Calculated properties

LaSb3Te6 in P21/m | HSE06 | calculated band gap E_g: 0.83 eV
CuCdGaS3 in I-42d | HSE06 | calculated band gap E_g: 1.90 eV
Ba3Hf2O7 in I4/mmm | HSE06 | calculated band gap E_g: 5.19 eV
Ba4BiInO8 in Cmmm | HSE06 | calculated band gap E_g: 2.64 eV
SiC4H8Br4 in P-421c | r2SCAN | calculated band gap E_g: 4.62 eV
La4MgMo2O12 in P-1 | HSE06 | calculated band gap E_g: 1.91 eV
YGaTe3 in Cmc21 | r2SCAN+rVV10 | calculated band gap E_g: 0.66 eV
NbMoO4 in Cmmm | HSE06 | calculated band gap E_g: 0.73 eV
GeMoO4 in C2/m | r2SCAN0 | calculated band gap E_g: 2.51 eV
Be2TeSe in I-42d | HSE06 | calculated band gap E_g: 2.93 eV
K2ZnO2 in Ibam | HSE06 | calculated band gap E_g: 3.71 eV
BaLaF5 in C2/c | HSE06 | calculated band gap E_g: 9.27 eV
MgBeSi2Sb4 in I-4 | HSE06 | calculated band gap E_g: 1.15 eV
bixbyite In2O3 | an optimally tuned hybrid with spin-orbit coupling | calculated band gap E_g: 3.06 eV; vs measured: band gap 2.8 eV (indirect)
CsCu2Cl3 in Cmcm | GW (G0W0 from HSE06) | calculated band gap E_g: 3.99 eV; vs measured: CsCu2Cl3 (Cmcm): optical gap 4.33 eV (film, 90 K, optical absorption)
CaFe6Ga6 in Immm | r2SCAN | calculated band gap E_g: 0.00 eV